Compound  Symmetry  System  Theory  Remark  Result  lab value
AlCr3N  Pm-3m, no. 221  -  DFT-PBEsol  -  calculated density 6.041 g cm⁻³; average nearest-neighbour interatomic distance 2.048 Å; unit cell dimension a 3.783 Å; ⟨d⟩ from the Al site to its 12 NNs 2.675 Å  -
ScB3P4  Amm2, no. 38  on the lattice of AlB3P4  DFT-r2SCAN  -  DOS near E_F (about ±0.4 eV) 0.166 states/eV per atom  -
monoclinic zinc tungsten oxide  -  -  HSE06@PBE  -  calculated smallest direct gap 4.700 eV  -
GeSi4C5  P3m1  -  PET-MAD-S 1.6 (machine-learned potential)  -  compression modulus 203 GPa  -
MoReO6  P4/mmm, no. 123  on the lattice of CrMoO6  DFT-PBEsol  -  DOS near E_F (about ±0.2 eV) 0.148 states/eV per atom  -
Ga4Sb3N  P-43m, no. 215  -  DFT (LDA)  -  DOS near E_F (about ±0.2 eV) 0.441 states/eV per atom  -
Mo2Co3Ni3  Pmmm  -  PET-OMat-S (machine-learned potential)  -  compression modulus 232 GPa  -
titanium monosilicide (TiSi)  Cmmm, no. 65  -0.8% uniaxial strain along [001]  PET-MAD-S 1.6 (machine-learned potential)  -  softest optical mode frequency at q = 0 (negative if unstable) 155.8 cm-1  -
Bi6PbS10  R-3m, no. 166  -  PBE+D3(BJ)  -  E_f -0.49 eV per atom  -
V3NbC2N2  Pmm2, no. 25  on the lattice of NbW3C2N2  DFT-PBEsol  -  DOS near E_F (about ±0.2 eV) 0.840 states/eV per atom  -
PbSnO3  R32  -  MACE-MPA-0 (machine-learned potential)  -  average volume per atom 15.4 Å³/atom  PbSnO3 (Fd-3m): volume 15.39 Å³/atom (diffraction)
antiperovskite SnCa3O  Pm-3m, no. 221  +2.25% uniaxial strain along [001]  DFT (LDA)  without LO-TO splitting  highest phonon wavenumber at q = 0 (without LO–TO splitting) 334 cm-1  -
BaSrHf2O6  P4/mmm  -1.5% biaxial strain in the (001) plane, other dimensions held  DFT-PBEsol  -  average nearest-neighbour interatomic distance 2.211 Å; shortest Sr nearest-neighbour distance 2.880 Å; maximum distance from Sr to its first-shell neighbors 2.882 Å  -
4H-carborundum  -  +0.8% biaxial strain in the (0001) plane  GFN1-xTB (tight binding)  -  calculated smallest direct gap 3.130 eV  unstrained SiC (cubic, F-43m): smallest direct gap 6.0 eV (300 K)
Ga3InSe2S2  P3m1, no. 156  +1% uniaxial strain along [11-20]  PBE+D3(BJ)  -  average volume per atom 24.4 Å³/atom  -
InB2As3  P-3m1  at 4.5 GPa  DFT (LDA)  -  DOS near E_F (about ±0.4 eV) 0.355 states/eV per atom  -